Computed values

Task: estimate the HSE06 result for Sn2Te3 (space group Pnma) (remark: without spin-orbit coupling).
Answer: calculated band gap 0.09 eV

Q: What does HSE06 give for strontium yttrium tantalate (space group #225)?
A: The calculated band gap is 5.05 eV.
Experimentally, Sr2YTaO6 (P21/c) has an optical gap of 4.7 eV (at room temperature, from the onset of optical absorption).